First-principles data

Calculations on Sc2Ga2Al (P4/mbm) with DFT (r2SCAN) yield an a of 6.698 angstrom and a c lattice constant of 4.149 angstrom.

With DFT (r2SCAN), we obtain for Co11Pd3Ni2 (Pm) an a of 5.144 angstrom, a lattice parameter b of 4.102 angstrom and a c lattice constant of 9.144 angstrom.

Calculations on substitutional Sb on the Mn site in Li2MnSnSe4 (I-4, no. 82) (sublattice concentration 1/4) with DFT (r2SCAN) yield an a of 5.960 angstrom, a c lattice constant of 11.83 angstrom, a mean dopant-site bond length (CN = 4) of 2.776 angstrom and a relative change in volume per atom of 2.885 %.

Calculations on Ti5Ni3 (P4/mmm) with DFT (r2SCAN) yield an a of 2.977 angstrom, a c lattice constant of 12.86 angstrom, a mass per unit volume of 6.055 g/cm3, an average nearest-neighbour interatomic distance of 2.597 angstrom and a separation of the closest pair of atoms of 2.546 angstrom.

With DFT (r2SCAN), we obtain for substitutional Na on the Sr site (8-fold site) in Sr3PdP4 (Immm, no. 71) (sublattice concentration 1/12) an a of 4.699 angstrom, a lattice parameter b of 5.496 angstrom, a c lattice constant of 15.14 angstrom, a mean dopant-site bond length (CN = 8) of 3.163 angstrom and a relative change in volume per atom of -0.606 %.

Calculations on S substituting for C (site 3 of 3) in Ti8C4O3 (C2/m) (1 in 8) with DFT (r2SCAN) yield an a of 8.690 angstrom, a lattice parameter b of 8.720 angstrom, a c lattice constant of 6.117 angstrom, a mean dopant-site bond length (CN = 6) of 2.336 angstrom and a relative change in volume per atom of 3.953 %.

Calculations on Ru3Sn2S2 (R-3m) with DFT (r2SCAN) yield an a of 5.634 angstrom and a c lattice constant of 13.38 angstrom.

Calculations on Nb3Co2Cu (P4/mmm, no. 123) with DFT (r2SCAN) yield an a of 2.749 angstrom, a c lattice constant of 11.26 angstrom, a mass per unit volume of 8.984 g/cm3, an average nearest-neighbour interatomic distance of 2.661 angstrom and a Nb–neighbour distance averaged over the 12 closest atoms of 2.718 angstrom.

Calculations on substitutional Bi on the Sb site in Y2SbTe (P4/mmm, no. 123) (sublattice concentration 1/8) with DFT (r2SCAN) yield an a of 4.379 angstrom, a c lattice constant of 6.189 angstrom, a mean dopant-site bond length (CN = 6) of 3.133 angstrom and a relative change in volume per atom of 0.388 %.

Calculations on Pb2HgO2Cl2 (C2/m, no. 12) with DFT (r2SCAN) yield an a of 11.90 angstrom, a lattice parameter b of 3.928 angstrom, a c lattice constant of 7.974 angstrom, a mass per unit volume of 7.646 g/cm3, an average nearest-neighbour interatomic distance of 2.427 angstrom and an interaxial angle β in the conventional cell of 123.2 degrees.

Calculations on substitutional Pb on the Sn site in Hf2SnS3Se3 (P3m1, no. 156) (sublattice concentration 1/4) with r2SCAN+D3(BJ) yield an a of 3.714 angstrom, a c lattice constant of 18.20 angstrom, a mean dopant-site bond length (CN = 6) of 2.673 angstrom and a relative change in volume per atom of 0.758 %.

With DFT (r2SCAN), we obtain for Sn2STe (Pmc2_1, no. 26) an a of 4.176 angstrom, a lattice parameter b of 4.883 angstrom, a c lattice constant of 11.83 angstrom, a mass per unit volume of 5.467 g/cm3, an average nearest-neighbour interatomic distance of 2.700 angstrom and a S–neighbour distance averaged over the 3 closest atoms of 2.649 angstrom.

With DFT (r2SCAN), we obtain for WC-type RuB an a of 2.858 angstrom and a c lattice constant of 2.844 angstrom. In the lab, it shows a = 2.852, c = 2.855 Å (WC type).

Calculations on substitutional In on the Hg site in AgHg2BS4 (Pmn2_1, no. 31) (sublattice concentration 1/8) with DFT (r2SCAN) yield an a of 7.811 angstrom, a lattice parameter b of 6.623 angstrom, a c lattice constant of 6.509 angstrom, a mean dopant-site bond length (CN = 4) of 2.538 angstrom and a relative change in volume per atom of 1.089 %.

Calculations on SbRh3 (Pm-3m, no. 221) with DFT (r2SCAN) yield an a of 3.929 angstrom, a mass per unit volume of 11.79 g/cm3, an average nearest-neighbour interatomic distance of 2.778 angstrom and a Sb–neighbour distance averaged over the 12 closest atoms of 2.778 angstrom.

Calculations on substitutional Hf on the Gd site in M-type GdTaO4 (C2/c, no. 15) (sublattice concentration 1/4) with DFT-PBEsol yield an a of 6.889 angstrom, a lattice parameter b of 10.86 angstrom, a c lattice constant of 5.044 angstrom, a mean dopant-site bond length (CN = 8) of 2.226 angstrom and a relative change in volume per atom of -3.327 %.

With DFT-PBEsol, we obtain for MgHg2STe2 (Cm, no. 8) an a of 7.648 angstrom, a lattice parameter b of 4.434 angstrom, a c lattice constant of 10.80 angstrom, a mass per unit volume of 6.463 g/cm3, an average nearest-neighbour interatomic distance of 2.675 angstrom and a Te–neighbour distance averaged over the 4 closest atoms of 2.782 angstrom.

Calculations on BaMn2As2 (I4/mmm, no. 139) with DFT-PBEsol yield an a of 4.012 angstrom and a c lattice constant of 13.02 angstrom. When it is measured, a = 4.169, c = 13.473 Å (tetragonal ThCr2Si2-type, single crystal, 293 K, single-crystal x-ray diffraction).

Calculations on Ni3Sb2As2 (P2_1/c, no. 14) with DFT (r2SCAN) yield an a of 6.131 angstrom, a lattice parameter b of 6.386 angstrom, a c lattice constant of 6.345 angstrom, a mass per unit volume of 7.911 g/cm3, an average nearest-neighbour interatomic distance of 2.397 angstrom and an interaxial angle β in the conventional cell of 105.8 degrees.

With DFT (r2SCAN), we obtain for Hf2GaC (Cmcm, no. 63) an a of 3.275 angstrom, a lattice parameter b of 5.671 angstrom, a c lattice constant of 13.91 angstrom, a mass per unit volume of 11.28 g/cm3, an average nearest-neighbour interatomic distance of 2.428 angstrom and a Ga–neighbour distance averaged over the 12 closest atoms of 3.101 angstrom.

With DFT (r2SCAN), we obtain for Ge substituting for Sc (site 1 of 3) in ScInN2 (P3m1) (1 in 9) an a of 3.570 angstrom, a c lattice constant of 16.07 angstrom, a mean dopant-site bond length (CN = 4) of 1.902 angstrom and a relative change in volume per atom of -0.476 %.

Calculations on substitutional Sn on the Ga site in Ba3Ga2Si4 (C2/m, no. 12) (sublattice concentration 1/6) with DFT (r2SCAN) yield an a of 12.70 angstrom, a lattice parameter b of 4.230 angstrom, a c lattice constant of 8.913 angstrom, a mean dopant-site bond length (CN = 3) of 2.638 angstrom and a relative change in volume per atom of 2.026 %.

With r2SCAN+D3(BJ), we obtain for substitutional Cd on the Ga site (site 1 of 8) in Ga8TeSe4S3 (P3m1, no. 156) (sublattice concentration 1/24) an a of 3.750 angstrom, a c lattice constant of 31.60 angstrom, a mean dopant-site bond length (CN = 4) of 2.549 angstrom and a relative change in volume per atom of -0.104 %.

Calculations on SiO2 (Im-3m) with DFT (r2SCAN) yield an a of 9.889 angstrom.

Calculations on Au substituting for Pt in LaIrPtGa2 (Cmme) (1 in 6) with DFT-PBEsol yield an a of 6.096 angstrom, a lattice parameter b of 6.099 angstrom, a c lattice constant of 10.16 angstrom, a mean dopant-site bond length (CN = 5) of 2.585 angstrom and a relative change in volume per atom of 0.538 %.

With DFT (r2SCAN), we obtain for substitutional Br on the Se site (next to 1 Ta and 2 W) in a sheet of TaWS2Se2 (sublattice concentration 1/12) an a of 3.336 angstrom, a lattice parameter b of 5.784 angstrom, a thickness between the outermost atoms of 3.281 angstrom, a mean dopant-site bond length (CN = 3) of 2.639 angstrom and a relative change in area per atom of -0.023 %.

With DFT (r2SCAN), we obtain for K substituting for Sr in Ba3Sr2In4 (P-3m1) (1 in 8) an a of 5.977 angstrom, a c lattice constant of 11.19 angstrom, a mean dopant-site bond length (CN = 14) of 3.975 angstrom and a relative change in volume per atom of 1.142 %.

With DFT-PBEsol, we obtain for substitutional Ni on the Pd site (site 2 of 3) in RhPd3Te6 (R3, no. 146) (sublattice concentration 1/12) an a of 7.061 angstrom, a c lattice constant of 16.03 angstrom, a mean dopant-site bond length (CN = 7) of 2.671 angstrom and a relative change in volume per atom of -0.849 %.

Calculations on Sb substituting for Ti (site 1 of 2) in Cu2Ti3O8 (C2/m) (1 in 6) with DFT (r2SCAN) (remark: not the ground state) yield an a of 9.764 angstrom, a lattice parameter b of 5.848 angstrom, a c lattice constant of 5.169 angstrom, a mean dopant-site bond length (CN = 6) of 1.988 angstrom and a relative change in volume per atom of 3.023 %.

Calculations on Ga substituting for Pt (next to 8 Al and 2 Cu) in RuPt2CuAl8 (P422) (1 in 8) with DFT (r2SCAN) yield an a of 5.944 angstrom, a c lattice constant of 5.355 angstrom, a mean dopant-site bond length (CN = 10) of 2.630 angstrom and a relative change in volume per atom of 0.099 %.

Calculations on Ti2FePtSb2 (I-42d, no. 122) with hybrid DFT (HSE06) yield an a of 6.022 angstrom, a c lattice constant of 11.89 angstrom, a mass per unit volume of 9.091 g/cm3, an average nearest-neighbour interatomic distance of 2.558 angstrom and a separation of the closest pair of atoms of 2.536 angstrom.

Calculations on N substituting for O (site 4 of 5) in BaSrTa2O7 (Immm) (1 in 28) with DFT (r2SCAN) yield an a of 4.009 angstrom, a lattice parameter b of 7.847 angstrom, a c lattice constant of 20.25 angstrom, a mean dopant-site bond length (CN = 2) of 2.039 angstrom and a relative change in volume per atom of 0.290 %.